Calculated properties

HSE06+D3 predicts that CsCdAuS2 (space group Cmme) has a calculated bandgap of 3.00 eV. In experiments on CsCdAuS2 (orthorhombic), the band gap is 3.06 eV.

PBE0 gives cadmium monoantimonide (space group Pbca, #61) a calculated bandgap of 1.08 eV. Experimentally, it has a band gap of 0.5 eV.

PBEsol gives orpiment (diarsenic trisulfide) (space group P2_1/c, #14) a calculated bandgap of 1.46 eV. Measurements on it find a band gap of 2.5 eV (monoclinic).

revPBE+D3 predicts that green phase Y-211 has a calculated bandgap of 0.90 eV.

r2SCAN-L gives rhombohedral Sb2Te3 (space group R-3m) a calculated bandgap of 0.55 eV. Experimentally, Sb2Te3 (R-3m) has a band gap of 0.3 eV (300 K).

PBE0 gives γ-silver tungsten oxide a calculated bandgap of 4.10 eV. In the lab, it shows a band gap of 3.21 eV (powder, diffuse reflectance).

HSE06 with spin-orbit coupling predicts that monoclinic sodium metathioantimonite (r2SCAN-optimized structure) has a calculated bandgap of 1.50 eV. As measured, it has a band gap of 1.73 eV (monoclinic, powder, 300 K, UV-Vis diffuse reflectance).

HSE06 predicts that RbSc(SeO3)2 (space group P63mc) (on the r2SCAN structure) has a calculated bandgap of 5.93 eV. Measurements on it find an optical gap of 4.9 eV (298 K, UV-vis diffuse reflectance).

PBE0 gives cubic boron monoarsenide (r2SCAN-optimized structure) a calculated bandgap of 2.50 eV. In experiments on it, the band gap is 1.82 eV (zincblende).

r2SCAN gives FeSi-type OsSi (space group P213) a calculated bandgap of 0.62 eV. In experiments on OsSi (P213), the band gap is 0.34 eV (cubic).

HISS predicts that Cu2RbS4V (space group Ama2, #40) (r2SCAN-optimized structure) has a calculated bandgap of 2.49 eV. Measurements on Cu2RbS4V (Ama2) find a band gap of 1.45 eV (optical measurement).

G0W0@r2SCAN, plus r2SCAN's shift by spin-orbit coupling predicts that filled skutterudite CeFe4P12 (space group Im-3, #204) (r2SCAN-optimized structure) has a calculated bandgap of 0.69 eV. When it is measured, the band gap is 0.1 eV (filled skutterudite, NMR).

DD-r2SCANH with spin-orbit coupling predicts that In4P6S18 (space group P2_1/c, #14) (structure from r2SCAN with the rVV10 vdW correction) has a calculated bandgap of 3.00 eV.

r2SCANh predicts that cadmium thioindate (space group Fd-3m, #227) has a calculated bandgap of 2.39 eV. Experimentally, it has a band gap of 2.2 eV (single crystal, 0 K, electrical measurements).

QSGW gives GeIn2Na2S6 (space group Cc, #9) (structure from r2SCAN with the rVV10 vdW correction) a calculated bandgap of 4.63 eV. Measurements on it find a band gap of 3.17 eV (powder, 298 K, UV-vis diffuse reflectance).

PBEsol gives orthorhombic silicon(IV) sulfide a calculated bandgap of 2.80 eV.

PBE0 predicts that rhombohedral LaAlO3 (space group R-3c) has a calculated bandgap of 6.21 eV. Experiment gives LaAlO3 (R-3c) a band gap of 5.6 eV (perovskite).

HSE06+D3 predicts that Nd2Zr2O7 (space group Fd-3m) (remark: 4f levels left out) has a calculated bandgap of 5.19 eV.

PBE0 gives BaSm2CuO5 (space group Pnma) (remark: 4f levels left out) a calculated bandgap of 4.42 eV.

LDA gives trippkeite copper(II) metaarsenite a calculated bandgap of 0.70 eV.

AM05 predicts that Ta2NiS5 (space group Cmcm) (remark: it relaxed far from the starting structure) has a calculated bandgap of 0.00 eV. In the lab, it shows a band gap of 0.3 eV (single crystal, 15 K, electronic Raman scattering).

HISS predicts that InF3 (space group R-3c) (on the r2SCAN structure) has a calculated bandgap of 7.62 eV. As measured, InF3 (R-3c) has a band gap of 8.2 eV.

r2SCANh predicts that rock-salt AgCl (space group Fm-3m) has a calculated bandgap of 2.27 eV. In experiments on it, the band gap is 3.2 eV (indirect).

DD-RSH-CAM with spin-orbit coupling gives Tl2Hg3S4 (space group C2/c) (on the r2SCAN+rVV10 structure) a calculated bandgap of 2.37 eV. In the lab, it shows an optical gap of 2.05 eV (at an unstated temperature).

evGW0 gives marcasite-type osmium diphosphide (space group Pnnm, #58) (r2SCAN-optimized structure) a calculated bandgap of 1.20 eV. In experiments on it, the optical gap is 1.2 eV (at 300 K, by optical reflectance, on a polycrystal).

vdW-DF2 gives nickel(II) niobate (space group Pbcn, #60) a calculated bandgap of 1.51 eV. In the lab, it shows a band gap of 2.2 eV (columbite-type orthorhombic).

CAM-B3LYP predicts that BaLa2In2Se7 (space group Pbam) (on the r2SCAN+rVV10 structure) has a calculated bandgap of 3.98 eV.

PBE0 predicts that strontium yttrium niobate (space group P2_1/c, #14) has a calculated bandgap of 5.70 eV. Experiment gives Sr2YNbO6 (P21/c) a band gap of 3.9 eV (powder, diffuse reflectance).

HSEsol predicts that chromous chloride (space group Pnnm, #58) has a calculated bandgap of 3.57 eV.

r2SCAN+rVV10 gives spinel cadmium indium oxide (space group Fd-3m, #227) a calculated bandgap of 1.56 eV.

LAK gives spinel Mn ferrite (based on the r²SCAN + U crystal structure) a calculated bandgap of 0.38 eV. Experiment gives MnFe2O4 (Fd-3m) an optical gap of 1.5 eV (nanostructure, 6 nm, diffuse reflectance).

G0W0@r2SCAN predicts that B1 lithium chloride (r2SCAN-optimized structure) has a calculated bandgap of 9.60 eV. Experimentally, it has a band gap of 9.4 eV (rock salt, mostly low-temperature values).